{"compound": "SnCd2SiAs4", "space_group": "I-42m, tetragonal", "system": "[100] axis strained uniaxially by +2.4%", "method": "HSE12s", "volume [Å³/atom]": 26.2}
{"compound": "Ga3AuSc4", "space_group": "P4/mmm, tetragonal", "method": "PET-MAD-S 1.6 (machine-learned potential)", "volume [Å³/atom]": 19.0}
{"compound": "4H-Ag", "space_group": "P63/mmc", "system": "-2% biaxial strain in the (0001) plane", "method": "r²SCAN", "volume [Å³/atom]": 16.9, "experiment": "unstrained Ag (P63/mmc): volume 18.04 Å³/atom (diffraction)"}
{"compound": "GaMg3C", "space_group": "Pm-3m, cubic", "method": "GGA-PBEsol", "volume [Å³/atom]": 16.7}
{"compound": "BiSO3F", "space_group": "P2_1/m, monoclinic", "method": "WC", "volume [Å³/atom]": 17.5}
{"compound": "GaAl2BP4", "space_group": "Amm2", "method": "GFN1-xTB (tight binding)", "volume [Å³/atom]": 19.3}
{"compound": "chalcopyrite ZnGeP2", "space_group": "I-42d", "method": "GGA-PBEsol", "volume [Å³/atom]": 19.7, "experiment": "volume 20.05 Å³/atom (diffraction)"}
{"compound": "GeGa4STe6", "space_group": "P-3m1, trigonal", "method": "rVV10", "volume [Å³/atom]": 27.3}
{"compound": "Sc2Se", "space_group": "I4/mmm, tetragonal", "method": "PET-OMAD-S (machine-learned potential)", "volume [Å³/atom]": 18.8}
{"compound": "Sn2Ge9Si", "space_group": "P3m1", "method": "GFN1-xTB (tight binding)", "volume [Å³/atom]": 25.3}
{"compound": "Hg2Tl2RbCsS4", "space_group": "P2, monoclinic", "method": "PET-OMAD-S (machine-learned potential)", "volume [Å³/atom]": 33.6}
{"compound": "InAg2Y", "space_group": "I4/mmm, tetragonal", "method": "HSE", "volume [Å³/atom]": 21.2, "experiment": "InAg2Y (Fm-3m): volume 20.66 Å³/atom (diffraction)"}